Benchmark for DyAgSb2 (P4/nmm)

Lattice constant c: calculated: GGA-PBEsol 10.12 Å | experiment: 10.454 Å (diffraction); 10.44 Å (polycrystal, quoted from Sologub et al.)
Lattice constant a: calculated: GGA-PBEsol 4.305 Å | experiment: 4.266 Å (diffraction)
Volume: calculated: PET-OMat-S (machine-learned potential) 24.55 Å³/atom; GGA-PBE 24.57 Å³/atom; r²SCAN 24.46 Å³/atom; SevenNet-0 (machine-learned potential) 24.62 Å³/atom; GGA-PBEsol 23.44 Å³/atom; r²SCAN+rVV10 23.95 Å³/atom | experiment: 23.78 Å³/atom (diffraction)